Rh by DFT-PBE -> cell volume per atom 14.1 Å³ per atom; vs observed: volume = 13.75 Å³/atom (diffraction)